DFT results

revTPSS run on Pt2Nb3Ti3 in R32 finished: density of states within about 0.2 eV of the Fermi level = 0.655 states/eV per atom
hybrid DFT (HSE06) run on VTaGe in Imma finished: density of states within about 0.2 eV of the Fermi level = 0.381 states/eV per atom, shear modulus (Hill average) = 104.0 GPa, Young's modulus (Hill average) = 267.9 GPa, Poisson's ratio (Hill average) = 0.288, longitudinal speed of sound in a polycrystal = 5.559 km/s, transverse speed of sound in a polycrystal = 3.034 km/s
DFT (PBEsol) run on Ga4NSb3 in P3m1 finished: density of states within about 0.2 eV of the Fermi level = 0.227 states/eV per atom
TASK run on PbZnH6 in R-3m, on the lattice of NiPbH6 finished: density of states within about 0.2 eV of the Fermi level = 0.161 states/eV per atom
DFT (LDA) run on Ta8Si in I4/mmm finished: density of states within about 0.2 eV of the Fermi level = 0.906 states/eV per atom
DFT (r2SCAN) run on L12 Al3Ti in Pm-3m, -3% uniaxial strain along [110] finished: density of states within about 0.2 eV of the Fermi level = 0.544 states/eV per atom, mean Fermi velocity = 5.341 10⁵ m/s, energy relative to the unstrained cell = 10.03 meV/atom, uniaxial stress, positive in tension = -7.144 GPa
hybrid DFT (HSE06) run on B2 AlFe (remark: doubtful: the cells may be in different spin or electronic states, so their differences needn't come from the stated change) finished: density of states within about 0.2 eV of the Fermi level = 0.787 states/eV per atom, spin polarisation near the Fermi level = -85.57 %, largest spin moment on one atom = 1.043 μB; vs lab value: ordered moment 0 μB (for Fe)
DFT (r2SCAN) run on Ti6MgS2 in P-62m finished: density of states within about 0.2 eV of the Fermi level = 0.456 states/eV per atom
hybrid DFT (HSE06) run on SnMoNbC in P-3m1 finished: density of states within about 0.2 eV of the Fermi level = 0.446 states/eV per atom
DFT (PBEsol) run on VSe in P63/mmc, +0.8% uniaxial strain along [1-100] (remark: not the ground state) finished: density of states within about 0.2 eV of the Fermi level = 0.954 states/eV per atom, mean Fermi velocity = 2.234 10⁵ m/s, spin polarisation near the Fermi level = 44.53 %, largest spin moment on one atom = 1.733 μB, energy relative to the unstrained cell = 0.130 meV/atom, uniaxial stress, positive in tension = 0.527 GPa
DFT (PBEsol) run on LiAu6Mn in C2/m finished: density of states within about 0.2 eV of the Fermi level = 0.343 states/eV per atom, spin polarisation near the Fermi level = -23.06 %, largest spin moment on one atom = 4.021 μB
HSE12s run on Co3Pd2Ge3 in P3m1 finished: density of states within about 0.2 eV of the Fermi level = 0.306 states/eV per atom, spin polarisation near the Fermi level = 1.63 %, largest spin moment on one atom = 2.379 μB